When Pd₄Au in Fmmm is calculated with PBEsol, the average volume per atom is 15.0 Å^3/atom.

When Ta₃Mo₅ in Amm2 is calculated with HSE06, the formation energy per atom is -0.14 eV atom⁻¹.

When HfMnPdRh in F-43m is calculated with PET-OMat-S (machine-learned potential) (remark: doubtful: the cell is unstable against strain in DFT), the single-crystal elastic constant C11 is 118.4 GPa, the single-crystal elastic constant C12 is 154.6 GPa and the single-crystal elastic constant C44 is 72.72 GPa.

We ran PET-OMAD-S (machine-learned potential) on PbCdSn2Se4 in P2/m (+0.8% biaxial strain in the (001) plane) and found that its average volume per atom is 26.0 Å^3/atom.

When cubic perovskite BaFeO₃ (ε_biax = +2.4% in the (111) plane) is calculated with HSE06, the calculated electronic band gap is 0.00 eV.

We ran ωB97X on Cs₂Na₂HfSe₃S in P1 and found that its calculated electronic band gap is 7.53 eV.

When In₃Ga₄NAs₆ in Cm is calculated with PBEsol, the Voigt–Reuss–Hill shear modulus is 36.34 GPa, the polycrystalline Young's modulus (Hill) is 92.65 GPa, the isotropic Poisson ratio (VRH) is 0.275, the hardness (Vickers, empirical estimate) is 5.487 GPa, the polycrystalline longitudinal elastic wave velocity v_l is 4.553 km s⁻¹ and the aggregate shear-wave velocity V_S is 2.537 km s⁻¹.

When HfTiMoPt in P4mm is calculated with MACE-MPA-0 (machine-learned potential), the average volume per atom is 17.0 Å^3/atom.

When Ti₃Ru₃Ir₂RhAl₃ in Imm2 is calculated with PET-OMat-S (machine-learned potential), the formation energy per atom is -0.96 eV atom⁻¹.

When HfZr3Zn4 in Im-3m is calculated with HSE06, the formation energy per atom is -0.27 eV atom⁻¹.

When K₃In₂Br₅ in I4/mmm is calculated with PET-OMat-S (machine-learned potential), the formation energy per atom is -1.44 eV atom⁻¹.

When potassium hexahydridosilicate (K₂SiH₆) in Fm-3m is calculated with HSE06, the average volume per atom is 13.2 Å^3/atom.

We ran r2SCAN on MoN2 in P-6m2 (at 8 GPa) and found that its lattice constant a is 2.883 angstrom, its lattice parameter c is 3.865 angstrom, its crystal density is 7.401 g/cm^3, its mean NN distance is 1.615 angstrom, its minimum distance from Mo to its nearest neighbors is 2.075 angstrom and its largest Mo–ligand distance in the first coordination shell is 2.075 angstrom.

We ran r2SCAN on LiHfIrGe in F-43m and found that its crystal density is 12.49 g/cm^3, its mean NN distance is 2.689 angstrom, its lattice constant a is 6.210 angstrom and its average of the 8 shortest interatomic distances from the Ge site is 2.689 angstrom.

We ran PET-OMat-S (machine-learned potential) on ZnCo₃Al₂ in P4/mmm (remark: without LO-TO splitting) and found that its highest-frequency Γ mode without LO–TO splitting is 385 1/cm.

We ran vdW-DF-cx on delafossite ScCuO2 in R-3m (-3.6% uniaxial strain along [0001], other dimensions held) and found that its calculated minimum direct band gap is 2.356 eV. As measured, unstrained ScCuO2 (3-layer polytype, R-3m) has an optical gap of 3.88 eV (powder, UV-vis absorption spectra).

We ran PBEsol on WPt₃ in P6₃/mmc and found that its formation energy per atom is -0.24 eV atom⁻¹.

When GaAl₂P₂Sb in I-4m2 (pressure: 1 GPa) is calculated with SCAN, the average volume per atom is 22.8 Å^3/atom.

When Mg₃La₃Zn₂Al in P-62m is calculated with AM05, the average volume per atom is 24.8 Å^3/atom.

We ran PBEsol on lanthanum diarsenide (LaAs₂) in P2₁/m (remark: without LO-TO splitting) and found that its highest-frequency Γ mode without LO–TO splitting is 179 1/cm.

We ran LDA on Al₂B₄AsP₅ in Cm (remark: doubtful: it includes the strain energy of another functional's geometry) and found that its AlB₂As₃–AlB₂P₃ mixing energy (P3m1 endmembers as reference) is 0.934 meV atom⁻¹.

We ran PBEsol on tungsten digermanide (WGe₂) in I4/mmm and found that its bulk modulus K is 192 GPa.

When Sn2GeSTe2 in P3m1 is calculated with PET-MAD-S 1.6 (machine-learned potential), the bulk modulus K is 28 GPa.

When SrInClBr₂ in P2₁/m (ε_biax = +1.2% in the (001) plane) is calculated with r2SCAN, the average volume per atom is 34.9 Å^3/atom.